Calculated properties

Crystal, Space group, Case, Functional, Calculated band gap [eV], experimental value
VTiSi4, "F222, orthorhombic", "(110) face, 8.1 Å thick film", WC, 0.00, -
Zr2SSe3, "Cm, monoclinic", "2D sheet, layer count 1", PBE0@PBE, 2.14, -
Na3Cl2Br, "I4/mmm, tetragonal", -, DFT (r2SCAN), 5.54, -
In3Al3Y2N8, "Cmm2, orthorhombic", -, DFT (PBE), 1.07, -
AlRe2Y2Sb, "Amm2, orthorhombic", "(010) face, 8.4 Å thick film", DFT (PBEsol), 0.00, -
Hf, "P6/mmm, hexagonal", -, revPBE, 0.00, "Hf (hcp, P63/mmc): band gap 0 eV (a metal, no gap)"
TiNbO4, "I-4m2, tetragonal", -, HSE03, 0.00, -
Pt2Pd2GeSi3, "Pm, monoclinic", -, DFT (PBE), 0.00, -
BaSi, -, "(100) film, about 7 Å thick, with Ca for the outermost Ba", r2SCAN+D4, 0.00, -
GeO2, -, "(0001)-oriented film, slab thickness of about 10 Å", hybrid DFT (HSE06), 5.12, -
zircon (ZrSiO4), -, "(110) face, 7.0 Å thick film", DFT (PBEsol), 4.20, bulk ZrSiO4 (I41/amd): band gap 7.1 eV (estimate from synchrotron-excited luminescence spectra)
sulvanite-type TaCu3Se4, -, -, HSEsol, 2.44, "band gap 2.43 eV (powder, optical absorption)"
InAlGaP2As, "Cm, monoclinic", -, DFT (PBEsol), 0.96, -
Zn4SSe2Te, "P3m1, trigonal", "(11-20) face, 10.0 Å thick film", HSE06@PBE, 2.54, -
PbZrS3, Pnma, -, HSE06@PBE, 1.87, -
AgRbC2N2, "R-3, rhombohedral", -, MS2, 3.44, -
K4SeS, "P4/mmm, tetragonal", -, HSE06@PBE, 2.99, -
ZnTe, F-43m, -, hybrid DFT (HSE06), 2.26, "band gap 2.25 eV (cubic, 300 K)"
HfNF, F-43m, "(110) surface, 5.4 Å film", HSE06@PBE, 4.03, -
orthorhombic tridymite (SiO2), C2221, -, GLLB-SC, 9.68, "SiO2 (amorphous, fused silica): band gap 8.9 eV"
Nb3N5, "Cmcm, orthorhombic", "(001) face, 5.2 Å thick film", DFT (PBE), 0.50, -
Cd5S4Se, "R3m, rhombohedral", -, DFT (PBE), 0.68, -
LiK2P, "Cmcm, orthorhombic", -, GW (G0W0 from PBEsol), 1.47, -
GaIn4P5, "R3m, rhombohedral", "(11-20) face, 4.1 Å thick film", HSE06+D3(BJ)-ATM, 2.52, "bulk Ga0.2In0.8P (alloy, F-43m): band gap 1.54 eV (single crystal, 300 K, direct, absorption)"